band alignment in G0W0 (on r2SCAN's bands) predicts that the (110) surface of zinc-blende ZnSe (space group F-43m) has a G0W0 ionization potential of 6.87 eV and an E_vac − E_CBM (G0W0, most stable face) of 4.05 eV. When it is measured, the ionisation energy is 6.82 eV ((110) face, photothreshold) and the electron affinity is 4.12 eV ((110) face, photoemission ionisation energy minus band gap).
DFT (r2SCAN) predicts that Ti3GaAl2 (space group P-3m1) has a max. atomic moment of 0.60 μ_B, a spontaneous magnetization of 0.09 T and an unsigned degree of spin polarisation at E_F of 3 %.
DFT (PBEsol) gives the (132) surface of NdMg5Ni (space group Cmcm) (no spin) a surface energy of 0.96 J m⁻².
r2SCAN+rVV10 gives AlSiTe₃ (space group P3̄1m, #162) a volume per atom of 29.3 Å3/atom.
r2SCAN+rVV10 predicts that the (10-1) surface of Hf3ZrO8 (space group P1) has a χ (semilocal DFT) of 1.67 eV and a semi-local DFT ionization potential (IP) of 6.33 eV.
DFT (r2SCAN) gives Hg₁₅Cd₁₆NiO₁₆Se₁₆ (space group P1, #1) (remark: the magnetic order is undecided) a max. atomic moment of 1.39 μ_B, a spontaneous magnetization of 0.02 T and a lowest energy among non-FM spin configurations, referenced to FM of 0.0 meV per magnetic atom.
DFT (r2SCAN) gives a dilute Ga solute in La28Pd11Ga (space group Cm) an enthalpy of solution of the dopant of -1.30 eV, an enthalpy of solution of the dopant at saturation of 0.20 eV, an impurity relaxation volume Ω_rel of 6.8 Å³ and an E_b (solute–vacancy) of 0.02 eV.
r2SCAN+U predicts that a neutral vacancy on the O sublattice (VO) in NiGeO₂ (space group P2₁/c, #14) (O-rich chemical potentials) has a formation energy of 4.21 eV.
the study of adsorption in HSE06+D4 (starting from r2SCAN+rVV10's structures) predicts that a (101̄)-oriented YBiS₃ surface (space group P2₁/m, #11) has a HSE06+D4 adsorption energy of oxygen of 1.28 eV, a HSE06+D4 adsorption energy of sulfur of -0.08 eV and an oxygen adsorption energy minus sulfur adsorption energy using HSE06 with the D4 dispersion correction of 1.36 eV.
r2SCAN+U gives Li₂MnW₂O₈ (space group P1̄, #2) a volume per atom of 10.8 Å3/atom.
DFT (r2SCAN) gives Cu₂SnTeS₂ (space group Imm2, #44) a bulk modulus B of 64 GPa.
DFT (r2SCAN) predicts that Sr₂Ni₉Ge (space group Cmmm, #65) (remark: the magnetic order is undecided) has a magnetization M of 0.24 Bohr magnetons per atom.